DFT results

BaSrGe in Pnma by r2SCAN -> volume 36.5 Å³ per atom
CaGa₄Sr in P6/mmm, No. 191 by r2SCAN -> volume 24.3 Å³ per atom
zinc-blende AlN by r2SCAN -> volume 10.4 Å³ per atom [measured: AlN (P63mc): volume = 10.43 Å³/atom (diffraction)]
Cu₆O₈Sn in Fm3̄m, No. 225 by r²SCAN+U -> volume 12.8 Å³ per atom
InSe₂Tl in R3̄m, No. 166 by r2SCAN -> volume 27.3 Å³ per atom [measured: InSe2Tl (I4/mcm): volume = 27.90 Å³/atom (diffraction)]
AlInTe₂ in R3m, No. 160 by r2SCAN -> volume 34.9 Å³ per atom
ZnMn3Al8O16 in P-4m2 by r²SCAN+U -> volume 9.8 Å³ per atom
Cd₂SSe₃ in Pc, No. 7 by r²SCAN+rVV10 -> volume 23.5 Å³ per atom
B₂BaC₁₆ in Cmmm, No. 65 by r2SCAN -> volume 13.8 Å³ per atom
GeNiZr in P6̄2m, No. 189 by r2SCAN -> volume 15.6 Å³ per atom
P₃Se₁₀Tb₁₂ in P1̄, No. 2 by r2SCAN -> volume 24.6 Å³ per atom
Ba2TiNbO6 in Fm-3m by r2SCAN -> volume 13.3 Å³ per atom